Computed values

When Nb2CAs (P63/mmc) is measured, a = 3.31, c = 11.9 Å (MAX phase). When Nb₂CAs MAX phase is calculated with BEEF-vdW, the unit-cell parameter a is 3.338 Å and the c-axis length is 12.014 Å. Experiment gives EuSe2 (I4/mcm) a = 6.396, c = 7.859 Å (tetragonal, single crystal, 273 K, single-crystal X-ray diffraction). We ran r2SCAN on europium diselenide [I4/mcm] and found that its unit-cell parameter a is 6.379 Å and its c-axis length is 7.703 Å.